Simulation summary

[r2SCAN+D4] Ga₂SeS in P-3m1, no. 164: static εr = 8
[G0W0 with the Bethe-Salpeter equation (from r2SCAN)] Bi2Ga4O9 in Pbam: calculated Eg^opt (G0W0+BSE) = 4.52 eV, lowest G₀W₀-BSE excitation energy at Q = 0 = 4.55 eV, calculated exciton binding energy included in the optical gap = 0.42 eV [expt.: band gap 2.75 eV (powder)]
[r2SCAN's bands with HSE06's correction to the gap (with spin-orbit coupling)] La₃GaO₆ (lanthanum gallium oxide) in Cmc2₁, no. 36, temperature: 900, carriers: electrons, doping: 19: calculated SOC-corrected band gap = 5.47 eV
[r²SCAN] Zr₃Nb₂Ge₃ (zirconium niobium germanide) in P6₃/mcm, no. 193, (11-22)-oriented surface: work function φ = 3.8 eV
[r2SCAN+rVV10] LiAgCl4 in C2/c, (100) surface: surface formation energy = 0.1 J m⁻²
[r²SCAN] HfMn6Ge6 in P6/mmm, (10-10) surface: surface formation energy = 1.5 J m⁻²
[r²SCAN] LiGe₃SbTe₅ in R3m, no. 160: BTE-calculated LTC along the a axis at 300 K using r2SCAN = 1.11 W/(m·K), phonon thermal conductivity along b at 300 K from r²SCAN Boltzmann transport calculations = 1.11 W/(m·K), phonon thermal conductivity along the c axis at 300 K from r2SCAN Boltzmann transport calculations = 0.34 W/(m·K), phonon mean free path at 50% cumulative lattice thermal conductivity at 300 K (BTE, r2SCAN) = 5.2 nm, isotopically pure average lattice thermal conductivity at 300 K (r2SCAN, BTE) = 0.86 W/(m·K), four-phonon scattering rate of heat-carrying phonons normalized to their total rate at 300 K (Boltzmann equation, r2SCAN functional) = 17.5 %
[the Boltzmann equation for a metal (r2SCAN, scaled by Ziman's formula, with PBEsol's spin-orbit correction)] intermetallic Ir₃Zn in P6₃/mmc, no. 194, spin-orbit: if heavy: phonon-limited resistivity at 77 K from the Ziman formula (r2SCAN, including any spin-orbit correction) = 31.43 μΩ·cm
[r²SCAN] schafarzikite-type CoSb₂O₄, (110)-oriented surface: surface formation energy = 0.3 J m⁻²
[r²SCAN] MgBeSi2Sb4 in I-4: LTC in the direction of easiest heat flow at 300 K from the phonon Boltzmann equation at the r2SCAN level = 23.07 W/(m·K)
[r2SCAN with the gap of HSE06, with independent particles] K₄ZnAs₂ (potassium zinc arsenide) in R-3m, no. 166: extinction coefficient κ of the film at a wavelength of 193 nm = 1.58, film n at 193 nm = 1.25
[r2SCAN+rVV10] GdSbTe3 in R3m: formation enthalpy = -0.9 eV atom⁻¹